DFT results

HSE06 run on monoclinic InGaZnO4 in #10, W–H defect pair (W_{In}–H_{i}), modeled as an ordered alloy (remark: W_In–H_i(+4) may not be converged) finished: total spin moment for q = +4 = 0 Bohr magnetons
HSE06 run on orthorhombic Cd2BeO3 in #36, missing Be atom finished: (2+/0) defect level above the top of the valence band = 0.83 eV, (2+/0) defect level below the bottom of the conduction band = 1.32 eV, (0/2-) defect level above the top of the valence band = 1.67 eV, (0/2-) defect level below the bottom of the conduction band = 0.48 eV
r2SCAN+rVV10 with HSE06 band edges run on tetragonal AgMg2AlSe4 in #121, antisite Mg on the Ag sublattice, at the defect's most favorable μ limit finished: formation energy ΔE_f with the Fermi level at the center of the bandgap = 0.37 eV
r²SCAN run on shandite-type Pd3Pb2Se2(01-12), terminated by Se over 2 Pd finished: electron work function = 5.5 eV
r2SCAN+rVV10 run on monoclinic Ba2BS6 in #14 finished: formation enthalpy = -1.3 eV per atom
r²SCAN run on tetragonal Er5Au2Sb(0 0 1) in #140, terminated by a half layer of Sb over 2 Er finished: electron work function = 3.7 eV
r²SCAN run on sapphire (Al2O3), Cl–Ga defect pair (Cl_{O}–Ga_{Al}) finished: E_bind for Cl_{O}⁺ + Ga_{Al}⁰ ⇌ (Cl_{O}-Ga_{Al})⁺ (energy released on pairing) = 0.16 eV
HSE06 run on orthorhombic GeS in Pnma, (101) surface, ending in half a plane of Ge over Ge and S, from the bulk band edges finished: E_vac − E_CBM = 3.6 eV; vs experiment: GeS (Pnma): electron affinity = 4.11 eV (photoemission ionisation energy minus band gap)
r²SCAN run on monoclinic TiSi2O6(1 1 -1) in #15, terminated by O over Si finished: surface formation energy = 1.1 J m⁻²
HSE06 run on orthorhombic HfO2 in #29, Al–La defect pair (Al_{Hf}–La_{Hf}) finished: total spin moment for q = -2 = 0 Bohr magnetons
r2SCAN with HSE06 band edges run on chalcopyrite MgSiAs2, missing As atom, at the defect's most favorable μ limit finished: defect formation energy of the -3 charge state for E_F at the valence band edge = 8.41 eV
r²SCAN run on orthorhombic SrMgO2(0 0 1) in #62, terminated by O over SrMg finished: outward shift δz of outer O atoms with respect to mid-slab = -0.27 angstrom
HSE06 run on chalcopyrite AgGaSe2, Si replacing Ga (remark: further charges may be stable) finished: (+/0) defect level above the top of the valence band = 1.39 eV, donor ionization energy (+/0) = 0.01 eV
PBE0 run on wurtzite AlN in P63mc, Zr on Al's site next to interstitial N finished: (2+/+) defect level above the top of the valence band = 1.12 eV, (+/0) defect level above the top of the valence band = 2.27 eV, (0/2-) defect level above the top of the valence band = 4.75 eV
r²SCAN run on Hf0.5Al0.5B2 in #191, chemically disordered alloy finished: mixing energy = 79.4 meV atom⁻¹, regular-solution interaction parameter = 0.953 eV per shared site, mass per unit volume = 7.42 g/cm3, excess volume relative to Vegard's law = 1.5 %
HSE06 run on SrRu0.25Ti0.75O3 in #221, chemically disordered alloy finished: calculated bandgap = 1.1 eV
r2SCAN with HSE06 band edges run on Sn2O(CN2) in Pccn, N on O's site, in equilibrium with the phases into which the crystal would decompose (remark: further charges may be stable) finished: defect formation energy of the 0 charge state for E_F at the valence band edge = 1.32 eV, defect formation energy of the -1 charge state for E_F at the valence band edge = 1.45 eV
r²SCAN run on Nb0.75Zr2.25Zn3N in #227, chemically disordered alloy finished: mean atomic volume = 15 Å3/atom
DD-RSH-CAM run on chalcopyrite CuAlS2 in #122, S self-interstitial (remark: further charges may be stable) finished: (+/0) defect level above the top of the valence band = 0.95 eV, donor ionization energy (+/0) = 2.99 eV, (0/2-) defect level above the top of the valence band = 2.90 eV, (0/2-) defect level below the bottom of the conduction band = 1.04 eV
HSE06 run on ZnTe in F-43m, P on Te's site next to a vacancy of Te (remark: P_Te–v_Te can rearrange into a lower defect) finished: total spin moment for q = +1 = 0 Bohr magnetons
r2SCAN with HSE06 band edges run on orthorhombic Mg3MoN4 in #31, N self-interstitial (remark: further charges may be stable) finished: acceptor ionization energy (0/-) = 2.92 eV, (0/-) defect level below the bottom of the conduction band = 1.33 eV, (-/3-) defect level above the top of the valence band = 4.22 eV, (-/3-) defect level below the bottom of the conduction band = 0.03 eV
r²SCAN run on cubic Mn4Al13Si4(1 0 0) in #216, terminated by 2 Si over 2 Mn finished: electron work function = 4.7 eV
HSE06 run on wurtzite ZnO, Ga–vacancy defect pair (Ga_{Zn}–v_{O}) finished: (3+/+) defect level above the top of the valence band = 1.26 eV, (3+/+) defect level below the bottom of the conduction band = 1.27 eV
r²SCAN run on monoclinic Al4GeO8 in #12, neutral missing O atom, 4i site at (0.17, 0, 0.22), O-rich conditions finished: E_f = 5.8 eV
r²SCAN run on hexagonal Li3As(0001) in #194, terminated by Li over LiAs finished: outward shift δz of outer Li atoms with respect to mid-slab = -0.11 angstrom
r2SCAN with HSE06 band edges run on Sr2Zn2O2SeS in P3m1, S vacancy finished: unpaired electron number in the q = +2 state = 0.00, unpaired electron number in the q = 0 state = 0.00, unpaired electron number in the q = -1 state = 1, unpaired electron number in the q = -2 state = 0.00
r2SCAN+rVV10 with HSE06 band edges run on zinc-blende GaSb in #216, Ga self-interstitial, at the defect's most favorable μ limit finished: formation energy ΔE_f with the Fermi level at the center of the bandgap = 1.76 eV
r²SCAN run on monoclinic YTa3N6(1 0 -1) in #11, terminated by N over Ta finished: surface formation energy = 1.6 J m⁻²
HSE06 run on beta-Li3TaO4(0 1 0), terminated by Li3O3 over TaO, from the bulk band edges finished: VBM depth below vacuum = 7.3 eV
r2SCAN with HSE06 band edges run on SiP2O7 in P63/m, F on O's site, site 12i at 0.06 0.33 0.09 finished: (+/-) defect level above the top of the valence band = 4.43 eV, (+/-) defect level below the bottom of the conduction band = 3.76 eV
DD-RSH-CAM run on LuNbO4 in P2/c, interstitial H finished: (+/0) defect level above the top of the valence band = 4.44 eV, donor ionization energy (+/0) = 1.58 eV, acceptor ionization energy (0/-) = 5.03 eV, (0/-) defect level below the bottom of the conduction band = 0.99 eV
r2SCAN with HSE06 band edges run on monoclinic BiCdS2Br in #12, missing Br atom, at the defect's most favorable μ limit (remark: further charges may be stable) finished: defect formation energy of the +1 charge state for E_F at the valence band edge = -0.91 eV, defect formation energy of the -1 charge state for E_F at the valence band edge = 3.44 eV